Computed values

[G₀W₀@r2SCAN] α-dibismuth trimolybdenum dodecaoxide, structure from r2SCAN relaxation: calculated least direct gap = 4.21 eV; vs experiment: band gap 2.88 eV
[HSE06+D3] orthorhombic terbium manganite (remark: the highest polar mode's): TO phonon at Γ = 613 cm⁻¹
[G₀W₀@r2SCAN, plus r2SCAN's shift by spin-orbit coupling] rhombohedral cesium germanium chloride, geometry from r2SCAN plus rVV10 nonlocal correlation: calculated least direct gap = 3.30 eV
[PBE] CaC2 in I4/mmm: lattice constant a = 3.891 Å, lattice constant c = 6.391 Å; vs experiment: a = 3.89, c = 6.38 Å
[optB88-vdW] LaCoGe₃ in No. 107: longitudinal speed of sound = 4.73 km/s, transverse speed of sound = 2.67 km/s, Debye temperature = 331 K
[r2SCAN+D3] LaB6 in Pm-3m: isotropic shear modulus = 144 GPa, isotropic Young's modulus = 342 GPa, isotropic Poisson's ratio = 0.190, elastic constant C11 = 503 GPa, elastic constant C12 = 24.3 GPa, elastic constant C13 = 24.3 GPa; vs experiment: Young's modulus 478.56 GPa (293 K), Poisson's ratio 0.2, C11 453.3 GPa (single crystal, 300 K, sound velocity), C12 18 GPa (single crystal, 200 K, ultrasonic)
[r2SCAN-L] CdI2-type VCl2 in P-3m1: formation energy = -1.6 eV/atom; vs experiment: formation enthalpy -461.5 kJ/mol (hexagonal, 298 K)
[HSE06] CeCo₃B₂ in No. 191: spin moment of Ce = 1.02 μB, spin moment of Co = 1.46 μB
[HSE06+D3] spodumene (LiAlSi₂O₆): bulk modulus = 153 GPa; vs experiment: bulk modulus 123.5 GPa (spodumene, single crystal, 298 K, adiabatic)
[HSE06+D3] AgAuTe₄ in No. 13: calculated band gap = 0.0 eV; vs experiment: band gap 0 eV (metallic, no gap)
[revPBE] C15 TaV₂ in No. 227: elastic constant C33 = 247 GPa, elastic constant C44 = 28.1 GPa, elastic constant C66 = 28.1 GPa
[AM05] NaV₂O₄ in No. 15: volume = 11 Å³/atom; vs experiment: volume 11.58 Å³/atom (293 K, diffraction)